HSE06@PBE gives Sr₃MgPtO₆ (R3̄c, rhombohedral) (+0.8% uniaxial strain along [1-100]) a theoretical Eg (direct) of 4.587 eV. r2SCAN meta-GGA predicts that Sn₂OF₂ (C2/m, monoclinic) has a theoretical Eg (direct) of 2.831 eV. DFT (PBEsol) gives Y2ScInN4 (P2/m) a theoretical Eg (direct) of 0.708 eV. In experiments on GaAs (F-43m), the band gap is 1.42 eV (zincblende, 297 K, earlier measurement quoted from literature). GW (G₀W₀@PBE) predicts that zinc-blende GaAs (F-43m) has a theoretical Eg (direct) of 1.585 eV. HSE06@PBE gives Zn₂P₂O₇ (C2/m, monoclinic) (on the lattice of Zn2As2O7) a theoretical Eg (direct) of 4.980 eV. GW (G₀W₀@PBEsol) predicts that half-Heusler TiCoSb (F4̄3m, cubic) has a theoretical Eg (direct) of 2.092 eV. In experiments on NiPS3 (C2/m), the band gap is 1.6 eV (monoclinic, approximate). r2SCAN+rVV10 gives NiPS₃ (C2/m, monoclinic) a theoretical Eg (direct) of 1.645 eV. mBJ predicts that ordered RuGe₀.₂₅Si₀.₇₅ (R3, rhombohedral) (-1.5% biaxial strain in the (0001) plane) has a theoretical Eg (direct) of 0.290 eV. Experiment gives GeS (Pnma) a smallest direct gap of 1.7 eV (single crystal, 20 K, photoreflectance). LDA (VWN) gives GeS (R3m, rhombohedral) a theoretical Eg (direct) of 0.441 eV. PBE0 gives CuSbOSe (R3m, rhombohedral) (at 2 GPa) a theoretical Eg (direct) of 2.575 eV. GLLB-SC gives BiScAl₂O₆ (I4̄2m, tetragonal) (at 16 GPa) a theoretical Eg (direct) of 4.960 eV. RPBE gives La₂FeZrS₆ (Fm3̄m, cubic) a theoretical Eg (direct) of 0.603 eV. HSE06@PBE predicts that ordered Ge₀.₄Si₀.₆ (C2/m, monoclinic) (-2% biaxial strain in the (001) plane) has a theoretical Eg (direct) of 1.464 eV. revPBE+D3(BJ) gives BiSbTe₃ (R3m, rhombohedral) (remark: doubtful: the gap is so narrow that the bands may be crossed or inverted) a theoretical Eg (direct) of 0.112 eV. WC gives cubic perovskite YAlO₃ (Pm3̄m, cubic) a theoretical Eg (direct) of 3.415 eV. r2SCAN+rVV10 predicts that Sn3S2Se4 (C2/m) (+1.5% biaxial strain in the (100) plane) has a theoretical Eg (direct) of 0.874 eV.